## CaMg5As4 (P-3m1)
mBEEF results
atomic volume: 22.1 Å³ per atom

## W3Al (Pm-3n)
DFT-r2SCAN results
atomic volume: 15.4 Å³ per atom

## Nb2NiAl3 (P63/mmc)
DFT (LDA) results
atomic volume: 14.3 Å³ per atom

## HfAuPtZn (F-43m)
DFT-HSE06 results
atomic volume: 17.0 Å³ per atom

## A15 V3Pt
mBEEF results
atomic volume: 13.4 Å³ per atom
expt.: volume = 13.89 Å³/atom (diffraction)

## Cd3HgZn2Te6 (P3m1), at 1.5 GPa
DFT-PBEsol results
atomic volume: 31.1 Å³ per atom

## Y3LuB4 (Cm), +0.8% biaxial strain in the (001) plane
DFT-r2SCAN results
atomic volume: 18.2 Å³ per atom

## InAl2AsP2 (P3m1)
DFT (LDA) results
atomic volume: 22.3 Å³ per atom

## PbNbO3 (Pm-3m)
r2SCAN-L results
atomic volume: 13.4 Å³ per atom

## ditungsten nitride (P63/mmc), +1.6% biaxial strain in the (0001) plane
DFT-PBEsol results
atomic volume: 12.2 Å³ per atom

## HfScB4 (P6/mmm), 2 + 2 superlattice
DFT-r2SCAN results
atomic volume: 10.0 Å³ per atom

## Fr4Na4Te3Se (I4mm)
DFT-PBEsol results
atomic volume: 38.5 Å³ per atom

## SZO (Imma)
optPBE-vdW results
atomic volume: 14.3 Å³ per atom
expt.: SrZrO3 (Pnma): volume = 13.79 Å³/atom (diffraction)

## NaBaAs (F-43m)
vdW-DF-C09 results
atomic volume: 33.9 Å³ per atom

## Sc2SnN (Immm)
DFT-r2SCAN results
atomic volume: 19.9 Å³ per atom

## Ga2AlN3 (I-4m2), -1.6% uniaxial strain along [110]
LAK results
atomic volume: 11.3 Å³ per atom

## SiSH2 (Cm)
DFT (LDA) results
atomic volume: 15.6 Å³ per atom

## ZrAl2Ge (I4/mmm)
DFT-PBEsol results
atomic volume: 17.0 Å³ per atom

## HfInSe (P4/nmm)
SCAN results
atomic volume: 21.0 Å³ per atom

## CaAuLi (Imm2), at 4.5 GPa
PET-OMat-S (machine-learned potential) results
atomic volume: 20.2 Å³ per atom

## SrCaPt3Zn (R3m)
PET-OMAD-S (machine-learned potential) results
atomic volume: 18.7 Å³ per atom

## bromine (R-3m)
DFT (LDA) results
atomic volume: 30.1 Å³ per atom
expt.: Br (Cmce): volume = 31.89 Å³/atom (5 K, diffraction)

## Pb3Nb2O8 (R-3m)
MACE-MPA-0 (machine-learned potential) results
atomic volume: 17.0 Å³ per atom

## Ca2Zn4B4ON (Cmmm)
BEEF-vdW results
atomic volume: 12.7 Å³ per atom